Calculated properties

Compound, Symmetry, System, Functional, Remark, Result, observed
CuAu-I-type platinum manganese, -, -, PBEsol+DMFT, -, calculated band gap 0.00 eV, "band gap = 0 eV (metallic, no gap)"
CdRhNiIn, F-43m, -, MS-B86bl, -, density of states within about 0.2 eV of the Fermi level 0.616 states/eV per atom; mean Fermi velocity 4.419 10⁵ m/s, -
Ga5As3Sb2, #119, in the In5As3Sb2 lattice, r2SCAN, -, calculated band gap 0.00 eV, "GaAs0.6Sb0.4 (alloy, F-43m): band gap = 0.95 eV (298 K, E0 transition; flash-evaporated films and bulk samples, optical measurement)"
HfNb2TaN4, #156, -, PET-OMat-S (machine-learned potential), without LO-TO splitting, highest zone-center phonon frequency 650 cm⁻¹, -
MnRu2Bi, Fm-3m, on the lattice of MnRu2Sb, OFR2, -, calculated band gap 0.00 eV, -
antiperovskite La3InO, -, "+2.25% strain along [110], no Poisson relaxation", SevenNet-l3i5 (machine-learned potential), -, "energy relative to the unstrained cell 3.430 meV/atom; uniaxial stress, positive in tension 1.760 GPa", -
Mg5Au, #123, -, PBEsol, -, "resistivity times mean free path, ρλ (along c) 10.71 10⁻¹⁶ Ω m²", -
GaAlB2As4, #38, -, PBEsol, doubtful, static dielectric constant 13.4, -